Band gap: theory against experiment

### KFe2As2 (I4/mmm)
| source | value | notes |
|---|---|---|
| experiment | 0 eV | a metal, no gap |
| PBEsol | 0.00 eV | calculated |
| r²SCAN | 0.12 eV | calculated |
| PBE | 0.00 eV | calculated |

### LiZnPS4 (I-4)
| source | value | notes |
|---|---|---|
| experiment | 3.38 eV | powder, optical gap |
| mBJ | 3.61 eV | calculated |
| HSE06 | 3.80 eV | calculated |
| LDA | 2.49 eV | calculated |

### LaSb2 (Cmce)
| source | value | notes |
|---|---|---|
| experiment | 0 eV | a metal, no gap |
| r²SCAN | 0.00 eV | calculated |
| PBE | 0.00 eV | calculated |
| PBEsol | 0.00 eV | calculated |

### orthorhombic perovskite CaRuO3
| source | value | notes |
|---|---|---|
| experiment | 0 eV | a metal, no gap |
| r²SCAN | 0.00 eV | calculated |
| PBEsol | 0.00 eV | calculated |
| HSE06 | 0.00 eV | calculated |